First-principles data

* farringtonite Mg3(PO4)2 (P21/c): MACE-MPA-0 (a learned potential that was trained on PBE), at its own relaxed structure and not DFT's formation enthalpy -2.59 eV/atom; vs measured: formation enthalpy = -3780.7 kJ/mol (farringtonite, 298 K)
* wurtzite GaN (P63mc), r2SCAN-optimized structure: CAM-B3LYP calculated energy band gap 6.23 eV; vs measured: band gap = 3.5 eV (bulk)
* GdC2 (I4/mmm): optB88-vdW V/N 14.6 A^3/atom
* orthorhombic CaAl2Si2O7(OH)2·H2O (Cmcm): r2SCAN+rVV10 formation enthalpy -2.61 eV/atom; vs measured: formation enthalpy = -4858.5 kJ/mol for CaAl2Si2O8(H2O)2 (lawsonite)
* monoclinic Li2 Mo1 O6 Te1 (P21/c): r2SCAN+D3 formation enthalpy -1.96 eV/atom
* hexagonal InGaO3 (P63/mmc): r2SCAN0 formation enthalpy -2.01 eV/atom
* B1 RbCl: rev-vdW-DF2 elastic stiffness constant C33 43.1 GPa, elastic stiffness constant C44 4.6 GPa, elastic stiffness constant C66 4.6 GPa; vs measured: C44 = 4.7 GPa (cubic, 298 K)
* monoclinic InTaO4: r2SCAN+D4 elastic stiffness constant C33 316 GPa, elastic stiffness constant C44 79.8 GPa, elastic stiffness constant C66 77.2 GPa
* FeOCl (Pmmn): BLYP (remark: it relaxed far from the starting structure) cell parameter a 3.450 angstrom, length of lattice vector b 3.702 angstrom, lattice parameter c 12.314 angstrom; vs measured: a = 3.302, b = 3.78, c = 7.917 Å (diffraction, on the paper's own axes)
* alpha-WB (I41/amd): HSEsol V/N 10.1 A^3/atom; vs measured: volume = 10.27 Å³/atom (diffraction)
* beta-Mg2Si: rVV10 formation enthalpy -0.13 eV/atom; vs measured: formation enthalpy = -63.59 kJ/mol (cubic)
* tetragonal Cl1 Hg1 (I4/mmm), lattice parameters and atomic positions from r2SCAN+rVV10: an optimally tuned hybrid with spin-orbit coupling calculated energy band gap 4.11 eV; vs measured: band gap = 3.5 eV